DFT-r2SCAN predicts that B2PAs (P-4m2) (-0.75% biaxial strain in the (100) plane) (remark: without LO-TO splitting) has a top optical phonon of 776 cm-1.
DFT-PBEsol gives YRh2PtB (P4/mmm) (remark: without LO-TO splitting) a top optical phonon of 590 cm-1.
DFT-PBEsol predicts that RbLaSSe (R3m) (remark: without LO-TO splitting) has a top optical phonon of 215 cm-1.
optB86b-vdW gives HfZnIn2 (P4/mmm) (remark: without LO-TO splitting) a top optical phonon of 175 cm-1.
DFT-r2SCAN predicts that Ga2AlBSb4 (P3m1) (+2% biaxial strain in the (0001) plane, other dimensions held) (remark: without LO-TO splitting) has a top optical phonon of 515 cm-1.
DFT-PBEsol gives Be2Si2Bi3Sb (C2) (remark: without LO-TO splitting) a top optical phonon of 490 cm-1.
DFT-r2SCAN predicts that Ca2V2O7 (P-1) (-1% biaxial strain in the (001) plane) (remark: without LO-TO splitting) has a top optical phonon of 953 cm-1.
PET-MAD-S 1.6 (machine-learned potential) gives LiCaZrAu (F-43m) (remark: without LO-TO splitting) a top optical phonon of 333 cm-1.
DFT-r2SCAN gives AlSb (-1% uniaxial strain along [111]) (remark: without LO-TO splitting) a top optical phonon of 320 cm-1. When unstrained AlSb (F-43m) is measured, the highest zone-centre phonon is 319 cm⁻¹ (infrared reststrahlen reflectivity).
DFT-r2SCAN predicts that CuIn2SnBi (P3m1) (on the lattice of AuIn2SnBi) (remark: without LO-TO splitting) has a top optical phonon of 136 cm-1.
r²SCAN+rVV10 gives In2As2STe5 (R3m) (remark: without LO-TO splitting) a top optical phonon of 238 cm-1.
MACE-MPA-0 (machine-learned potential) predicts that LaSb2O4I (P4/mmm) (remark: without LO-TO splitting) has a top optical phonon of 481 cm-1.
PET-OMat-S (machine-learned potential) predicts that YFe2P2 (I4/mmm) (on the lattice of YRu2P2) (remark: without LO-TO splitting) has a top optical phonon of 322 cm-1.
CHGNet 0.3.0 (machine-learned potential) gives Heusler Co2MnSb (at 3 GPa) (remark: without LO-TO splitting) a top optical phonon of 153 cm-1.
DFT-PBEsol predicts that Mg3ZnSeTe3 (R3m) (remark: without LO-TO splitting) has a top optical phonon of 304 cm-1.
N12 predicts that In4NP2Bi (Pmm2) (remark: doubtful: differences from other cells or methods may come from unequal k-meshes, smearings or other settings; without LO-TO splitting) has a top optical phonon of 404 cm-1.
DFT-PBEsol predicts that Ga2SeTe2 (Cc) (-0.5% biaxial strain in the (010) plane) (remark: without LO-TO splitting) has a top optical phonon of 267 cm-1.
PET-MAD-S 1.6 (machine-learned potential) gives TlAlF4 (P4/mmm) (remark: without LO-TO splitting) a top optical phonon of 641 cm-1.
SevenNet-l3i5 (machine-learned potential) predicts that Ta5Cr (P4/mmm) (remark: without LO-TO splitting) has a top optical phonon of 249 cm-1.
SevenNet-0 (machine-learned potential) predicts that TiWPtAl3 (Amm2) (remark: without LO-TO splitting) has a top optical phonon of 287 cm-1.
DFT-PBEsol gives Pb3Hg2SeTe4 (R-3m) (remark: without LO-TO splitting) a top optical phonon of 126 cm-1.
DFT-HSE06 gives Cd4HgSeTe4 (I-4) (+1.2% uniaxial strain along [110]) (remark: without LO-TO splitting) a top optical phonon of 168 cm-1.
DFT-PBEsol gives Ca2NiPt3 (R-3m) (remark: without LO-TO splitting) a top optical phonon of 254 cm-1.
DFT-HSE06 gives LiMoOsAl (F-43m) (+2.4% biaxial strain in the (001) plane, other dimensions held) (remark: without LO-TO splitting) a top optical phonon of 460 cm-1.
DFT-PBEsol predicts that RbYS2 (P63/mmc) (remark: without LO-TO splitting) has a top optical phonon of 307 cm-1.
DFT-r2SCAN gives ordered In0.4Ga0.2Al0.4As (I-4m2) (on the lattice of In2GaAl2P5) (remark: without LO-TO splitting) a top optical phonon of 413 cm-1.
DFT-PBEsol gives TiCu4 (I4/m) (remark: without LO-TO splitting) a top optical phonon of 278 cm-1.
DFT-PBEsol gives ordered KLiSe0.5Te0.5 (P4mm) (+2.4% uniaxial strain along [110], other dimensions held) (remark: without LO-TO splitting) a top optical phonon of 343 cm-1.
PET-MAD-S 1.6 (machine-learned potential) predicts that Ti3MoSi2 (P4/mmm) (remark: without LO-TO splitting) has a top optical phonon of 330 cm-1.
DFT-HSE06 predicts that MgYAu2Hg2 (P-3m1) (on the lattice of MgYAu2Zn2) (remark: without LO-TO splitting) has a top optical phonon of 240 cm-1.
DFT-r2SCAN gives RuRh4Ga5 (P4/mmm) (remark: without LO-TO splitting) a top optical phonon of 253 cm-1.
rVV10 predicts that Zr2SnAsTe2 (P-4m2) (remark: without LO-TO splitting) has a top optical phonon of 200 cm-1.